compound & space group & case & theory & remark & result & experiment \\
\hline
cubic SrHfO3 & Pm-3m & +1.6% uniaxial strain along [110] & GW (G₀W₀@PBEsol) & - & computed lowest direct bandgap 5.705 eV & SrHfO3 (Pnma): band gap = 6.1 eV (film, spectroscopic ellipsometry) \\
MoCu5 & R-3c & +3% biaxial strain in the (0001) plane, other dimensions held & PET-MAD-S 1.6 (machine-learned potential) & - & strain energy 25.92 meV atom⁻¹; half-trace of the in-plane stress tensor (compression negative) 10.49 GPa & - \\
HgSiN$_{2}$ & P3m1 & under biaxial strain of +2.4% in the (11$\bar{2}$0) plane & DFT (PBEsol) & doubtful & average DOS within approximately ±0.2 eV of the Fermi level 0.135 states/eV per atom & - \\
YBiV$_{2}$O$_{8}$ & I$\bar{4}$m2 & under biaxial strain of -1.5% in the (110) plane & DFT (PBEsol) & - & volume 14 Å^3/atom & - \\